## monoclinic Ni4CoSi10 in C2/m, #12
r2SCAN results
cell parameter a: 12.56 angstrom
lattice parameter b: 3.793 angstrom
c-axis length: 9.269 angstrom
volumetric mass density: 4.977 g/cm3
average nearest-neighbor distance: 2.304 angstrom
conventional unit cell angle β: 119.7 degrees

## perovskite ScYO3, +1% uniaxial strain parallel to [100]
r2SCAN results
cell parameter a: 5.781 angstrom
lattice parameter b: 7.894 angstrom
c-axis length: 5.416 angstrom
volumetric mass density: 4.888 g/cm3
average nearest-neighbor distance: 2.122 angstrom
shortest Sc nearest-neighbour distance: 2.089 angstrom
observed: unstrained ScYO3 (perovskite, Pnma): density 4.931 g/cm³ (from unit-cell volume)

## Ti4Mn3Pd in P4/mmm, -0.8% uniaxial strain along [110]
r2SCAN results
remark: doubtful
cell parameter a: 4.289 angstrom
c-axis length: 6.095 angstrom
volumetric mass density: 6.854 g/cm3
average nearest-neighbor distance: 2.607 angstrom
strain averaged over the two transverse directions: 0.178 %

## monoclinic NbTaScYO8 in P2, #3, +2% uniaxial strain parallel to [100]
r2SCAN results
cell parameter a: 5.085 angstrom
lattice parameter b: 5.582 angstrom
c-axis length: 5.150 angstrom
volumetric mass density: 6.098 g/cm3
average nearest-neighbor distance: 1.963 angstrom
shortest Y nearest-neighbour distance: 2.210 angstrom

## Li14P2N6O3 in P-3, -2.4% biaxial strain in the (0001) plane
r2SCAN results
cell parameter a: 5.490 angstrom
c-axis length: 8.063 angstrom
volumetric mass density: 2.297 g/cm3
average nearest-neighbor distance: 1.832 angstrom
shortest O nearest-neighbour distance: 1.753 angstrom
maximum first-shell O–neighbour separation r_max: 2.000 angstrom
observed: unstrained Li14P2N6O3 (P-3): a = 5.688, c = 8.085 Å (powder X-ray diffraction)

## NbCo2 in P63/mmc
PBEsol results
cell parameter a: 4.712 angstrom
c-axis length: 7.651 angstrom
volumetric mass density: 9.518 g/cm3
average nearest-neighbor distance: 2.475 angstrom
shortest Nb nearest-neighbour distance: 2.749 angstrom
maximum first-shell Nb–neighbour separation r_max: 2.896 angstrom

## tetragonal Nb5Se4 in I4/m, #87
r2SCAN results
cell parameter a: 9.945 angstrom
c-axis length: 3.448 angstrom
volumetric mass density: 7.600 g/cm3
average nearest-neighbor distance: 2.639 angstrom
shortest Se nearest-neighbour distance: 2.612 angstrom
maximum first-shell Se–neighbour separation r_max: 2.853 angstrom
observed: a = 9.871, c = 3.453 Å (Ti5Te4 type)

## orthorhombic CoV11 in Immm, #71, -2.4% uniaxial strain parallel to [001]
r2SCAN results
cell parameter a: 4.302 angstrom
lattice parameter b: 5.957 angstrom
c-axis length: 12.01 angstrom
volumetric mass density: 6.681 g/cm3
average nearest-neighbor distance: 2.481 angstrom
shortest V nearest-neighbour distance: 2.479 angstrom

## 4H-GeC in P63mc, #186
r2SCAN results
cell parameter a: 3.225 angstrom
c-axis length: 10.57 angstrom
volumetric mass density: 5.904 g/cm3
average nearest-neighbor distance: 1.976 angstrom
shortest C nearest-neighbour distance: 1.975 angstrom
maximum first-shell C–neighbour separation r_max: 1.988 angstrom

## Sn2TiO4 in P42/mbc, -1.5% uniaxial strain along [110]
r2SCAN results
cell parameter a: 8.492 angstrom
c-axis length: 5.948 angstrom
volumetric mass density: 5.409 g/cm3
average nearest-neighbor distance: 2.011 angstrom
shortest Ti nearest-neighbour distance: 1.961 angstrom
maximum first-shell Ti–neighbour separation r_max: 1.989 angstrom
observed: unstrained Sn2TiO4 (P42/mbc): a = 8.492, c = 5.923 Å (X-ray diffraction)

## triclinic Cd2CuC10N4O8H14Cl4 in P-1, #2
HSE06 results
cell parameter a: 6.745 angstrom
lattice parameter b: 8.268 angstrom
c-axis length: 10.57 angstrom
volumetric mass density: 2.208 g/cm3
average nearest-neighbor distance: 1.314 angstrom

## rhombohedral Co3AsO8 in R-3m, #166, under an applied pressure of 10 GPa
r2SCAN results
cell parameter a: 5.454 angstrom
c-axis length: 13.45 angstrom
volumetric mass density: 5.459 g/cm3
average nearest-neighbor distance: 1.831 angstrom
shortest O nearest-neighbour distance: 1.821 angstrom
maximum first-shell O–neighbour separation r_max: 1.875 angstrom

## rhombohedral Si3W2C2N3 in R3m, #160, under an applied pressure of 16 GPa
PBEsol results
cell parameter a: 2.756 angstrom
c-axis length: 38.55 angstrom
volumetric mass density: 10.18 g/cm3
average nearest-neighbor distance: 1.964 angstrom

## monoclinic C2H2Cl4 in P21/c, #14, under an applied pressure of 1.5 GPa
r²SCAN+D3(BJ) results
cell parameter a: 8.499 angstrom
lattice parameter b: 10.13 angstrom
c-axis length: 11.89 angstrom
volumetric mass density: 2.177 g/cm3
average nearest-neighbor distance: 1.429 angstrom
shortest C nearest-neighbour distance: 1.087 angstrom

## MnAl3 in P42/mnm
PBEsol results
cell parameter a: 6.199 angstrom
c-axis length: 6.611 angstrom
volumetric mass density: 3.553 g/cm3
average nearest-neighbor distance: 2.407 angstrom
shortest Mn nearest-neighbour distance: 2.401 angstrom
maximum first-shell Mn–neighbour separation r_max: 2.486 angstrom
observed: MnAl3 (phase not stated): density 3.896 g/cm³ (X-ray)

## monoclinic NiPtGe2 in Pm, #6, under biaxial strain of -2.4% in the (100) plane
r2SCAN results
cell parameter a: 6.181 angstrom
lattice parameter b: 3.495 angstrom
c-axis length: 10.82 angstrom
volumetric mass density: 11.33 g/cm3
average nearest-neighbor distance: 2.397 angstrom
shortest Ge nearest-neighbour distance: 2.354 angstrom